DFT results

monoclinic ScYRb2Se2S2 (P2/m) by r2SCANh -> volume per atom 27.5 Å^3/atom
rhombohedral FeLiO3 (R-3) by PBEsol -> directionally averaged hole effective mass (harmonic mean) 2.520 mₑ, Hill shear modulus 44.63 GPa, VRH Young's modulus 116.2 GPa, largest local magnetic moment (spin contribution) 2.052 μB, νH 0.302
Ti2CuAg3 (P-6m2), -0.75% biaxial strain in the (11-20) plane by r2SCAN -> volume per atom 15.8 Å^3/atom
orthorhombic AlRu2Sc2 (Immm), biaxial ε∥ = -0.8%, (001) plane by PBEsol -> volume per atom 17.1 Å^3/atom
orthorhombic ruthenium monoboride (Immm) by HSE06 -> electronic density of states near the Fermi level (within about 0.2 eV) 0.220 states/eV per atom, avg. Fermi velocity vF 8.586 10⁵ m/s
AlB3N4 (P-43m) by PBEsol -> lowest optical-branch frequency at the BZ center (negative for an imaginary mode) 454.4 cm^-1, directionally averaged lattice thermal conductivity κL at 300 K 140.7 W/m·K, lattice thermal conductivity (κxx + κyy + κzz)/3 at 300 K with one isotope per element 148.5 W/m·K
cubic AlIrFeTa (F-43m) by PET-OMat-S (machine-learned potential) -> incompressibility 234 GPa
rhombohedral Sn2In2AuSb (R-3m) by HSE06 -> electronic density of states near the Fermi level (within about 0.2 eV) 0.359 states/eV per atom
monoclinic Ga4SrO7 (C2/c) by r2SCAN -> volume per atom 14.2 Å^3/atom [experiment: volume 14.11 Å³/atom (diffraction)]
tetragonal LaB2C2 (I4/mcm), keeping the YB2C2 lattice by r2SCAN -> ρab (phonon-limited, 300 K) 9.425 micro-ohm cm, phonon-limited electrical resistivity ρc at 300 K 14.72 micro-ohm cm, total EPC strength λ 0.332, mean free path of electrons at 300 K 16.28 nm
tetragonal Lu2SiSe (P4/mmm) by PET-OMat-S (machine-learned potential) -> formation energy -1.21 eV atom⁻¹
Si5Ge3Sn2 (R3m), at 2 GPa by r2SCAN+rVV10+SOC -> theoretical energy gap 0.00 eV
trigonal Al2Zn2MgCa (P-3m1), keeping the BaMgZn2Al2 lattice by GAM -> electronic density of states near the Fermi level (within about 0.2 eV) 0.355 states/eV per atom
tetragonal WFr2OCl5 (I4mm) by PBEsol (remark: doubtful: the cell may not be fully relaxed; without LO-TO splitting) -> maximum zone-center phonon frequency (no LO-TO splitting) 952 cm^-1
rhombohedral PbSnBa2O6 (R3) by LDA (remark: doubtful: it includes the strain energy of another functional's geometry) -> mixing energy relative to BaSnO3 and BaPbO3 in the R-3 structure 1.405 meV/atom
Mo2C (P-3m1) by HSE06 -> electronic density of states near the Fermi level (within about 0.4 eV) 0.432 states/eV per atom